Simulation summary

Rh (rhodium) (R-3m) by MACE-MPA-0 (machine-learned potential) -> volume 14.1 Å³/atom [experiment: Rh (Fm-3m): volume 13.75 Å³/atom (diffraction)]
Na8AgAuBr6 (Immm) by PBEsol -> formation energy -1.19 eV/atom
Cs4Mg2Cd2Sb3As (Fmm2), at 1.5 GPa by PBE0 -> computed smallest direct gap 1.637 eV
Ga2Te5 (digallium pentatelluride) (I4/m), +2.25% shear strain between [001] and [100] by r²SCAN (remark: doubtful) -> electron effective mass 0.21 m_e
C6H6N2O5 (P21/c), at 2 GPa by HSE06+D3 -> volume 9.0 Å³/atom [experiment: C6H6N2O5 (P21/c) at ambient pressure: volume 10.14 Å³/atom (150 K, diffraction)]
Na2CaHfTe4 (P2/m) by HSE06 -> computed band gap 0.90 eV
BaSr2FeO5 (Immm), spins alternating (110) planes by PBEsol -> density of states within about 0.4 eV of the Fermi level 0.474 states/eV per atom, spin polarisation near the Fermi level -3.06 %, largest spin moment on one atom 2.401 μB, energy relative to the ferromagnetic start 180.2 meV per Fe atom
NbPtS3Se (P3m1) by LDA -> density of states within about 0.2 eV of the Fermi level 0.404 states/eV per atom
Cr5Si (P-3m1) by MACE-MPA-0 (machine-learned potential) -> lowest optical phonon at the zone centre (negative if imaginary) 148.6 cm⁻¹
WRh2Al (P4/mmm), +2% biaxial strain in the (100) plane, other dimensions held by LDA -> density of states within about 0.2 eV of the Fermi level 0.340 states/eV per atom, mean Fermi velocity 5.647 10⁵ m/s, energy relative to the unstrained cell 20.52 meV/atom, mean in-plane stress, positive in tension 11.75 GPa
Hf3Bi2Sb (Cmcm) by MACE-MPA-0 (machine-learned potential) (remark: without LO-TO splitting) -> highest zone-center phonon 128 cm-1
ordered Cu5Al0.5In0.5 (P-62m), -2% biaxial strain in the (0001) plane by r²SCAN -> volume 12.1 Å³/atom
Au3AgIn3Sb2 (C222) by r2SCAN-L -> density of states within about 0.4 eV of the Fermi level 0.350 states/eV per atom
Ca2PbBr6 (P-31m) by PBEsol+D3(BJ) -> elastic constant C13 16.40 GPa, elastic constant C33 30.25 GPa, elastic constant C44 11.02 GPa, Poisson's ratio (Hill average) 0.302
In3GaGe4O14 (R-3m) by HSE06 -> computed band gap 3.02 eV
MnN (I4/mmm) by LDA -> density of states within about 0.4 eV of the Fermi level 0.685 states/eV per atom, largest spin moment on one atom 2.654 μB [experiment: MnN (θ, tetragonally distorted rocksalt, I4/mmm): ordered moment 3.3 μB (for Mn, 298 K, neutron powder diffraction)]
Ge2Sn3C3 (Pm) by PBEsol -> volume 17.7 Å³/atom
Y2CoIr2Ni (C2/m) by MACE-MPA-0 (machine-learned potential) -> formation energy -0.60 eV/atom
LaFeC2 (Cc) by PET-OMat-S (machine-learned potential) -> lowest optical phonon at the zone centre (negative if imaginary) 97.48 cm⁻¹
Hf7P3 (P63mc) by PET-OMat-S (machine-learned potential) -> elastic constant C44 44.50 GPa, Poisson's ratio (Hill average) 0.381, longitudinal speed of sound in a polycrystal 3.903 km/s, transverse speed of sound in a polycrystal 1.713 km/s, elastic Debye temperature 216.9 K
YRu12B6 (R-3m) by optB88-vdW -> computed band gap 0.00 eV
PbSiC2 (Pmm2), at 2 GPa by r²SCAN (remark: doubtful) -> mean Fermi velocity 7.432 10⁵ m/s
inverse perovskite Sc3InN by PET-OMat-S (machine-learned potential) -> volume 17.9 Å³/atom [experiment: volume 17.60 Å³/atom (diffraction)]
InGa5P2Sb4 (P3m1), on the lattice of InGa5P2As4 by rSCAN -> density of states within about 0.4 eV of the Fermi level 0.087 states/eV per atom